{"formula": "Na3AlF6", "sg": "I4/mmm", "case": "at 20 GPa", "experiment": "Na3AlF6 (P21/c) at ambient pressure: volume 11.79 Å³/atom (295 K, diffraction)", "xc": "MACE-MPA-0 (machine-learned potential)", "volume [A^3/atom]": 11.4}
{"formula": "Ca₂ScO₃F", "sg": "P4/nmm, No. 129", "case": "in the unit cell of Sr₂ScO₃F", "xc": "hybrid DFT (HSE06)", "calculated direct gap E_g,dir [eV]": 4.804}
{"formula": "Al7Sb5As2", "sg": "R3m", "case": "+2% biaxial strain in the (0001) plane", "xc": "TPSSh", "calculated direct gap E_g,dir [eV]": 1.108}
{"formula": "VWRh10", "sg": "Imm2", "xc": "DFT (PBEsol)", "crystal density [g/cm3]": 12.89, "nearest-neighbor distance averaged over all atoms [Å]": 2.643, "a [Å]": 8.100, "cell length b [Å]": 8.591, "cell parameter along the c axis [Å]": 4.678, "avg. NN distance at the W site (12 neighbors) [Å]": 2.685}
{"formula": "LiMg2AlSe4", "sg": "I-4", "xc": "HSE12+SOC", "remark": "without LO-TO splitting", "highest phonon wavenumber at q = 0 (without LO–TO splitting) [cm^-1]": 387}
{"formula": "B20 PtAl", "sg": "P213", "xc": "DFT (PBEsol)", "electronic density of states near the Fermi level (within about 0.2 eV) [states/eV per atom]": 0.207}
{"formula": "MgYNi4", "sg": "F-43m", "case": "+2% uniaxial strain along [110]", "xc": "DFT (r2SCAN)", "volume [A^3/atom]": 14.0}
{"formula": "Y₆As₂Sb₃Bi", "sg": "C2/m, No. 12", "case": "biaxially strained by -1% in the (001) plane", "xc": "DFT (PBEsol)", "volume [A^3/atom]": 26.9}